Computed values

Task: estimate the GGA-PBEsol result for a (100) slab of rutile VO$_{2}$ (P4$_{2}$/mnm) (thickness t = 4.5 Å).
Answer: electronic DOS in a window of about ±0.2 eV centered on the Fermi energy 0.391 states/eV per atom, spin polarisation in the vicinity of the Fermi level 96.96 % and largest on-site spin moment 1.020 μB

Task: estimate the GGA-PBEsol result for Nb$_{2}$CAs MAX phase (P6$_{3}$/mmc).
Answer: electronic DOS in a window of about ±0.4 eV centered on the Fermi energy 0.353 states/eV per atom

Q: What does GGA-PBE give for a (0001) slab of heazlewoodite (Ni$_{3}$S$_{2}$) (thickness t = 7.0 Å)?
A: The E$_{vac}$ − E$_{F}$ is 5.3 eV.

Task: estimate the GGA-PBEsol result for a (100) slab of hafnium oxide (HfO$_{2}$) (P4$_{2}$/nmc) (thickness t = 7.2 Å).
Answer: E$_{vac}$ − E$_{CBM}$ 2.1 eV
Measurements on HfO2 (phase not stated) find an electron affinity of 2.5 eV.

Q: What does r²SCAN give for a (100) slab of Cd$_{3}$SeS$_{2}$ (Imm2) (thickness t = 4.2 Å)?
A: The surface formation energy is 0.4 J/m2.

Q: What does TPSS give for Al$_{3}$NP$_{2}$ (Pm)?
A: The electron effective mass m* is 0.68 m_e.

Task: estimate the r²SCAN result for ordered In$_{0.5}$Ga$_{0.5}$As (P3m1) (remark: doubtful: the gap is so narrow that the bands may be crossed or inverted).
Answer: theoretical lowest direct band-gap energy E$_{dir}$ 0.049 eV
As measured, In0.5Ga0.5As (alloy, F-43m) has a band gap of 0.81 eV.

Task: estimate the HSE06@PBE result for a (110) slab of stishovite (SiO$_{2}$) (P4$_{2}$/mnm) (thickness t = 6.0 Å).
Answer: theoretical lowest direct band-gap energy E$_{dir}$ 6.041 eV
As measured, bulk SiO2 (P42/mnm) has an optical gap of 8.75 eV (single crystal, 290 K, optical absorption threshold).

Task: estimate the PET-OMat-S (machine-learned potential) result for a (11-20) slab of Ni-Cu-Al compound NiCuAl (P3m1) (thickness t = 5.3 Å).
Answer: surface formation energy 1.6 J/m2

Q: What does MACE-MPA-0 (machine-learned potential) give for GaAlNAs (P3m1)?
A: The volume is 17 Å3/atom.

Q: What does GGA-PBE give for a (11-20) slab of Co-Cu compound CoCu (P-6m2) (thickness t = 6.1 Å)?
A: The E$_{vac}$ − E$_{F}$ is 4.2 eV.

Q: What does r²SCAN give for a (001) slab of iron boride (Fe$_{4}$B$_{3}$) (C2/c) (thickness t = 7.5 Å) (remark: doubtful)?
A: The E$_{vac}$ − E$_{F}$ is 4.5 eV.

Q: What does GGA-PBEsol give for a $\mathrm{Li_{Ga}}$ center in Be-Re-Ga compound Be$_{4}$ReGa (F-43m) (on 1 of 8 sublattice sites)?
A: The unit-cell parameter a is 6.165 Å, the average of the 16 shortest interatomic distances from the doping site is 2.591 Å and the relative variation of the volume per atom is -0.282 %.

Task: estimate the GGA-PBE result for FePdSi2 (P21).
Answer: ΔE$_{f}$ -0.4 eV per atom

Task: estimate the GGA-PBE result for Y$_{2}$PBr$_{2}$Cl (P4/mmm) (remark: doubtful: it includes the strain energy of another functional's geometry).
Answer: E$_{mix}$ (ref. Y$_{2}$PCl$_{3}$ and Y$_{2}$PBr$_{3}$, both P4/mmm) -16.44 meV per atom

Task: estimate the PET-OMAD-S+D3(BJ) (machine-learned potential) result for ordered Cd$_{0.75}$Zn$_{0.25}$Se (Cm).
Answer: ΔE$_{f}$ -0.5 eV per atom

Q: What does LAK give for ordered Li$_{4}$Si$_{0.5}$Ge$_{0.5}$O$_{4}$ (Amm2)?
A: The electron effective mass m* is 0.65 m_e.

Q: What does PET-OMAD-S (machine-learned potential) give for ordered In$_{0.8}$Al$_{0.2}$As (R3m)?
A: The lowest zone-center optical phonon frequency (negative if imaginary) is 31.18 cm^-1.

Q: What does GGA-PBE give for manganese ruthenium oxide (MnRuO$_{3}$) (R3c)?
A: The volume is 10 Å3/atom.

Q: What does GGA-PBE give for a thin film exposing the (111) face of Mo (approximately 13 Å thick, with Nb on the outermost Mo sites)?
A: The electronic DOS in a window of about ±0.2 eV centered on the Fermi energy is 0.956 states/eV per atom.

Q: What does GGA-PBE give for a (100) slab of cobalt nickel boride (CoNiB$_{2}$) (C2/m) (thickness t = 3.6 Å)?
A: The E$_{vac}$ − E$_{F}$ is 5.0 eV.

Q: What does r²SCAN give for Nb substituting for Ta (site 1 of 2) in YLuTa2O8 (C2) (1 in 4)?
A: The theoretical largest E$_{g}$ near the Fermi energy is 4.174 eV and the theoretical energy gap between occupied and unoccupied states is 4.174 eV.

Task: estimate the GGA-PBE result for a thin film exposing the (001) face of nickel oxide (NiO) (approximately 8 Å thick, with Cd on the outermost Ni sites).
Answer: E$_{vac}$ − E$_{F}$ 3.9 eV

Task: estimate the LDA (VWN) result for ordered TiNiGe$_{0.25}$Si$_{0.75}$ (Pm) (remark: doubtful: the average over energy may be far from the value at the Fermi level itself, and can even change the other way).
Answer: electronic DOS in a window of about ±0.4 eV centered on the Fermi energy 0.539 states/eV per atom